La$_3$Co$_5$ZrO$_{14}$ (space group #1) / PBE+U / a-axis lattice constant 5.220 angstrom / b lattice parameter 8.243 angstrom / cell parameter along the c axis 8.250 angstrom
Zr$_2$Ti$_2$CrN$_5$ (space group #71) / GGA-PBEsol / a-axis lattice constant 3.078 angstrom / b lattice parameter 4.367 angstrom / cell parameter along the c axis 15.35 angstrom / mass density 6.441 g cm⁻³ / average nearest-neighbour interatomic distance 2.133 angstrom / smallest first-neighbour distance of chromium 2.149 angstrom
LaAlSi (space group I41md) / LAK (remark: doubtful: it includes the strain energy of another functional's geometry) / ΔH$_f$ -0.7 eV atom⁻¹
Na$_2$Pt (space group #194), ε$_{biax}$ = +1% in the (10-10) plane / GGA-PBE / atomic volume 22 Å³ per atom
ordered Hf$_{0.5}$Ti$_{0.5}$O$_2$ (space group #119) / vdW-DF-cx / computed minimum direct band gap 2.523 eV
Co$_2$PdNi$_4$ (space group #166), ε$_{biax}$ = -1.2% in the (0001) plane / PET-OMat-S (machine-learned potential) / atomic volume 11 Å³ per atom
LaRh$_2$InSn (space group #107) / MACE-MPA-0 (machine-learned potential) / modulus of rigidity (Hill average) 12.90 GPa / modulus of elasticity (Hill average) 36.31 GPa / single-crystal elastic constant C11 74.26 GPa / single-crystal elastic constant C12 48.86 GPa / single-crystal elastic constant C13 68.97 GPa / single-crystal elastic constant C33 109.9 GPa
SrLaScO$_4$ (space group #107) / GGA-PBEsol / atomic volume 14 Å³ per atom
PbGe$_7$ (space group #25) / PET-OMat-S (machine-learned potential) / atomic volume 26 Å³ per atom
delta-TiN / LAK / ΔH$_f$ -1.8 eV atom⁻¹ [experiment: formation enthalpy -336 kJ/mol (NaCl type, 298 K)]
Pd$_2$AgAu (space group #225) / GGA-PBE (remark: without LO-TO splitting) / ω$_{max}$(Γ) 170 cm^-1
VIr$_2$TaO$_8$ (space group #35) / r2SCAN meta-GGA / atomic volume 11 Å³ per atom
Pb$_2$SnTiO$_6$ (space group #87) / MACE-MPA-0 (machine-learned potential) / ΔH$_f$ -2.0 eV atom⁻¹
Ba$_2$ZrSnO$_6$ (space group #123), P4/mmm ordering, 33% unlike pairs / GGA-PBEsol / mass density 6.726 g cm⁻³ / average nearest-neighbour interatomic distance 2.238 angstrom
ordered Sn$_{0.5}$Si$_{0.5}$O$_2$ (space group #5), ε$_{biax}$ = +1.2% in the (010) plane / GGA-PBE / longest Si–neighbour distance in the first coordination sphere 1.634 angstrom / perpendicular strain ε$_⊥$ along the (010) normal -0.609 %
ordered HfSn$_{0.5}$Si$_{0.5}$O$_4$ (space group #119) / GGA-PBEsol / ΔH$_f$ -2.8 eV atom⁻¹
NbW$_2$S$_5$Se, two-dimensional crystal, ε$_{xx}$ = +3%, other strain components zero, x ∥ shortest lattice vector / GFN1-xTB (tight binding) / electronic DOS in a window of about ±0.2 eV centered on the Fermi energy 0.600 states/eV per atom / E(ε) − E(0) 6.897 meV per atom / in-plane uniaxial stress (+ tensile, − compressive) 2.449 N/m
SbBP$_2$ (space group #156) / rev-vdW-DF2 / atomic volume 20 Å³ per atom
ZnSn$_3$O$_4$, two-dimensional crystal / PBEsol+U / direction-averaged hole mass m$_h$ (harmonic mean) 4.906 m_0
MgZn$_2$O$_3$ (space group #119), ε$_{biax}$ = +2.4% in the (001) plane / SevenNet-l3i5 (machine-learned potential) (remark: without LO-TO splitting) / ω$_{max}$(Γ) 541 cm^-1
LiNbO$_3$ (space group #12) / HSE06@PBE / computed minimum direct band gap 5.639 eV [experiment: LiNbO3 (R3c): smallest direct gap 4.12 eV (optical absorption)]
MoO$_2$Br$_2$, two-dimensional crystal, biaxial strain ε$_∥$ = +0.5% / rSCAN / valence band maximum below the vacuum level 7.4 eV
ordered Hf$_{0.75}$Ti$_{0.25}$S$_{0.25}$Se$_{1.75}$, two-dimensional crystal, biaxial strain ε$_∥$ = +1% / GGA-PBE / valence band maximum below the vacuum level 5.7 eV
CaBrCl (space group #10), (001) biaxial strain, ε$_∥$ = +2.4%, ε$_⊥$ = 0 / GGA-PBEsol / computed energy band gap 4.7 eV